{"compound": "PbTiO2", "space_group": "P21/c", "system": "no spin", "method": "r²SCAN+U+rVV10", "mean atomic volume [Å³/atom]": 16}
{"compound": "V2O5", "space_group": "Pnma", "method": "r2SCAN meta-GGA", "mean atomic volume [Å³/atom]": 13, "experiment": "V2O5 (Pmmn): volume = 12.91 Å³/atom (diffraction)"}
{"compound": "Al6Ge", "space_group": "Amm2", "method": "r2SCAN meta-GGA", "mean atomic volume [Å³/atom]": 17}
{"compound": "LaSc3Si3", "space_group": "P21/c", "method": "r2SCAN meta-GGA", "mean atomic volume [Å³/atom]": 21}
{"compound": "Fe3MnNb2", "space_group": "P6_3/mmc", "method": "r2SCAN meta-GGA", "mean atomic volume [Å³/atom]": 14}
{"compound": "IrCrSi2", "space_group": "P2_1/c", "method": "r2SCAN meta-GGA", "mean atomic volume [Å³/atom]": 13}
{"compound": "TaYF8", "space_group": "Pm-3m", "method": "r²SCAN+rVV10", "mean atomic volume [Å³/atom]": 12}
{"compound": "Ca4AuSb3", "space_group": "Fdd2", "method": "r2SCAN meta-GGA", "mean atomic volume [Å³/atom]": 33}
{"compound": "Ga2Mg6O9", "space_group": "C2/m", "system": "spin polarization neglected", "method": "r2SCAN meta-GGA", "mean atomic volume [Å³/atom]": 10}
{"compound": "In2RuO5", "space_group": "Pnma", "method": "r2SCAN meta-GGA", "mean atomic volume [Å³/atom]": 12}
{"compound": "Sc7Si3", "space_group": "Pnma", "method": "r2SCAN meta-GGA", "mean atomic volume [Å³/atom]": 21}
{"compound": "GaMoB", "space_group": "P-6m2", "method": "r2SCAN meta-GGA", "mean atomic volume [Å³/atom]": 13}
{"compound": "Ti2AlAgO6", "space_group": "C2/m", "method": "r2SCAN meta-GGA", "mean atomic volume [Å³/atom]": 11}
{"compound": "Sc2Mg2Se5", "space_group": "C2/m", "method": "r²SCAN+rVV10", "mean atomic volume [Å³/atom]": 22}
{"compound": "Ti2ZnGeS6", "space_group": "Pm", "method": "r²SCAN+rVV10", "mean atomic volume [Å³/atom]": 20}
{"compound": "MgBaAsF", "space_group": "P4/nmm", "method": "r²SCAN+rVV10", "mean atomic volume [Å³/atom]": 23}